NbCsCl6 (R-3), at 6 GPa
functional: PBEsol
cell volume per atom: 23 Å³ per atom

MgZrCuZn (F-43m)
functional: vdW-DF3-opt1
cell volume per atom: 16 Å³ per atom

C3IN (P2_1/m), at 6 GPa
functional: HSE06+D3
cell volume per atom: 16 Å³ per atom

AlH3 (Immm)
functional: rev-vdW-DF2
cell volume per atom: 9 Å³ per atom
expt.: AlH3 (Pnnm): volume 9.52 Å³/atom (293 K, diffraction)

beta-V2O5
functional: PET-OMAD-S+D3(BJ) (machine-learned potential)
cell volume per atom: 11 Å³ per atom
expt.: V2O5 (Pmmn): volume 12.91 Å³/atom (diffraction)

FeCaO2 (P4/mmm)
functional: optB88-vdW+U
cell volume per atom: 13 Å³ per atom
expt.: volume 12.69 Å³/atom (diffraction)

V2BiYO8 (I-4m2)
functional: rev-vdW-DF2+U
cell volume per atom: 14 Å³ per atom

LiGa3As2Te2 (P-4m2)
functional: HISS
cell volume per atom: 26 Å³ per atom